DFT results

Task: estimate the PET-OMAD-S (machine-learned potential) result for RbKCl2 [P4/mmm] (3 + 3 superlattice).
Answer: cell volume per atom 27.7 Å^3/atom

Q: What does r²SCAN give for CuAu-ordered Ga2PAs [P-4m2]?
A: The hole eff. mass (directional harmonic avg.) is 0.176 m_e, the GH is 52.61 GPa, the E_Hill is 129.4 GPa, the C11 is 159.2 GPa, the C12 is 25.50 GPa and the C13 is 55.06 GPa.

Task: estimate the PBEsol result for HfO2 [Pca2_1].
Answer: cell parameter a 5.205 Å, unit-cell edge length b 4.998 Å, lattice constant c 5.021 Å, mass density 10.70 g/cm^3, mean NN distance 2.054 Å and average bond length from Hf to its 7 closest atoms 2.133 Å
Experimentally, HfO2 (phase not stated) has a density of 10.2 g/cm³.

Q: What does PBEsol give for InGaAl2O6 [Cm] (1 + 1 superlattice)?
A: The heat of formation is -2.38 eV/atom.

Q: What does SevenNet-l3i5+D3(BJ) (machine-learned potential) give for a sheet of Sb2Se2Te?
A: The heat of formation is -0.17 eV/atom.

Q: What does HSEsol give for a sheet of MgCl2 (two layers, parallel, Cl over Cl)?
A: The EA is 2.01 eV.

Q: What does PET-MAD-S 1.6 (machine-learned potential) give for Cs2SnBr3Cl3 [R3m] (1 + 1 superlattice)?
A: The heat of formation is -1.69 eV/atom.

Task: estimate the r²SCAN result for YScIn2N4 [Cm].
Answer: cell volume per atom 12.9 Å^3/atom

Q: What does PBEsol give for FePdNiPt [P4/mmm] (1 + 1 superlattice)?
A: The heat of formation is -0.09 eV/atom.

Q: What does LDA give for Cu6PdRhN2 [P4/mmm] (2 + 2 superlattice) (remark: doubtful: it includes the strain energy of another functional's geometry)?
A: The heat of formation is 0.14 eV/atom.

Q: What does PBE+D3(BJ) give for a sheet of BiSbSTe2 (remark: doubtful)?
A: The ionization energy is 6.02 eV.

Task: estimate the HSE06@PBE result for a sheet of SnS2 (two layers, parallel, S over S).
Answer: EA 5.02 eV

Q: What does PBE give for CsLaHfZrO6 [Amm2] (2 + 2 superlattice)?
A: The heat of formation is -3.13 eV/atom.

Q: What does LDA give for TaNbCN [Pm]?
A: The density of states within about 0.4 eV of the Fermi energy is 0.504 states/eV per atom.

Q: What does PBEsol+D3(BJ) give for a sheet of GaSe (two layers, turned 180°, Se over Se)?
A: The ionization energy is 5.60 eV.

Task: estimate the vdW-DF-cx result for Zr2TaTiSi4 [Pm] (2 + 2 superlattice).
Answer: cell volume per atom 16.2 Å^3/atom

Task: estimate the HSE06 result for a sheet of ZrS2 (two layers, parallel, S over a deeper S).
Answer: computed band gap 1.80 eV

Task: estimate the PBEsol result for InGaAl2P4 [R3m] (1 + 1 superlattice).
Answer: cell volume per atom 21.5 Å^3/atom

Task: estimate the PW91 result for a sheet of InS (two layers, turned 180°, S over S).
Answer: computed band gap 1.50 eV

Task: estimate the MACE-MPA-0 (machine-learned potential) result for AlGaCO [R3m] (2 + 2 superlattice).
Answer: heat of formation -0.86 eV/atom

Task: estimate the PBEsol result for otavite (CdCO3) [R-3c].
Answer: cell parameter a 4.952 Å, lattice constant c 16.22 Å, mass density 4.988 g/cm^3, mean NN distance 1.493 Å and average bond length from Cd to its 6 closest atoms 2.296 Å
When it is measured, a = 4.92, c = 16.296 Å (X-ray powder diffraction) and the density is 5.0265 g/cm³ (calcite type (otavite), 299 K, X-ray diffraction).

Task: estimate the LDA result for Cr4CN3 [Cmmm] (remark: not the ground state).
Answer: density of states within about 0.4 eV of the Fermi energy 0.949 states/eV per atom, DOS spin polarization near EF 35.69 % and highest spin moment of any atom 1.555 Bohr magnetons

Q: What does MACE-MPA-0 (machine-learned potential) give for Nb4CNO2 [R-3m] (1 + 1 superlattice) (remark: doubtful: it relaxed to a cell whose proportions differ from the given one's by over 8%)?
A: The heat of formation is -1.24 eV/atom.

Q: What does rev-vdW-DF2 give for a sheet of PtTe?
A: The cell parameter a is 3.966 Å, the mean NN distance is 2.633 Å and the thickness d from the bottommost to the topmost atom is 4.057 Å.